{"compound": "Nb2CS2", "space_group": "R-3m", "expt.": "volume = 15.76 Å³/atom (diffraction)", "method": "r2SCAN+rVV10", "volume [Å³ per atom]": 15.9}
{"compound": "LiTm2AsS2", "space_group": "P-3m1", "method": "HSE", "volume [Å³ per atom]": 21.0}